Simulation summary

1. orthorhombic VNbO4 [Cmmm]: LDA (remark: doubtful: it includes the strain energy of another functional's geometry) energy of formation -2.76 eV/atom
2. trigonal W2SeTe3 [P3m1]: rev-vdW-DF2 calculated smallest direct gap 0.775 eV
3. trigonal VW3S4Se4 [P3m1], with the lattice vectors of TaW3S4Se4: PBE+D3(BJ) density of states within about 0.4 eV of the Fermi level 0.156 states/eV per atom, spin polarisation near the Fermi level -23.74 %, largest spin moment on one atom 0.768 μB
4. chalcostibite CuSbS2, -0.8% (001) biaxial strain: PBE mean electron mass 0.67 m_e
5. HfMo5N6 [C2/m]: r²SCAN (remark: doubtful: it includes the strain energy of another functional's geometry) energy of formation -0.71 eV/atom
6. rhombohedral Mg2CdZn2O5 [R3m], uniaxial strain ∥ [11-20]: -1%: SevenNet-0+D3(BJ) (machine-learned potential) volume 12.9 Å³/atom
7. cubic perovskite LaAlO3, at p = 6 GPa: PBEsol+D3 calculated smallest direct gap 3.554 eV; vs measured: LaAlO3 (R-3c) at ambient pressure: band gap = 5.6 eV (single crystal, optical measurement)
8. cubic perovskite CsCaF3 [Pm-3m]: r²SCAN bulk modulus 56 GPa; vs measured: bulk modulus = 50.9 GPa (from measured elastic constants)
9. tetragonal Sr4IrMnO8 [P4/mmm]: r²SCAN net moment 0.33 μB/atom
10. β-quartz GeO2: vdW-DF2 calculated band gap 2.65 eV; vs measured: GeO2 (rutile, P42/mnm): band gap = 4.68 eV (10 K, optical absorption)
11. trigonal Cd3S2Te [P3m1], -3% (0001) biaxial strain: Stillinger-Weber (force field) volume 26.5 Å³/atom
12. monoclinic SnSi3Ge4 [Cm], +1.6% (001) biaxial strain, out-of-plane dimension fixed: PBE mean distance to the nearest neighbour 2.473 Å, shortest distance from Si to its first shell of neighbours 2.427 Å, longest distance from Si to its first shell of neighbours 2.531 Å
13. CoSbO4 [I-4m2], +0.8% biaxial strain in the (100) plane: LDA (remark: doubtful) net moment 0.12 μB/atom
14. orthorhombic Ru3Fe2AlO9 [Cmmm]: PBEsol (remark: not the ground state; doubtful) density of states within about 0.4 eV of the Fermi level 0.811 states/eV per atom, spin polarisation near the Fermi level -15.74 %, largest spin moment on one atom 3.255 μB
15. tetragonal MnCoNiF6 [P4_2nm]: PBE+U energy of formation -2.56 eV/atom
16. tetragonal BaCrSb2 [I4/mmm]: r²SCAN density of states within about 0.2 eV of the Fermi level 0.679 states/eV per atom, largest spin moment on one atom 3.743 μB
17. anti-rutile Ti2N, uniaxial ε_[100] = +3%, ε⊥ = 0: MACE-MPA-0 (machine-learned potential) energy relative to the unstrained cell 9.606 meV/atom, uniaxial stress, positive in tension 8.017 GPa
18. tetragonal Pb2AlNbO6 [P4/mmm]: HSE06@PBE calculated band gap 2.37 eV
19. 15R-SiC, +0.5% (0001) biaxial strain: PBEsol mean electron mass 0.34 m_e; vs measured: unstrained SiC (15R, R3m): electron mass = 1 m_e
20. cubic KFe2S6 [Fd-3m]: TPSS (remark: not the ground state) calculated band gap 0.00 eV
21. monoclinic Ni3Ag3Sn2 [Pm], +1% (001) biaxial strain: PET-OMat-S (machine-learned potential) volume 16.3 Å³/atom
22. BaPCl [Cc], -2% biaxial strain in the (001) plane: r²SCAN calculated smallest direct gap 1.106 eV
23. scheelite-type NaReO4, +1.2% (001) biaxial strain: r²SCAN+rVV10 mean electron mass 3.59 m_e
24. Al2Ge2Se2S3 [P3m1]: rev-vdW-DF2 energy of formation -0.67 eV/atom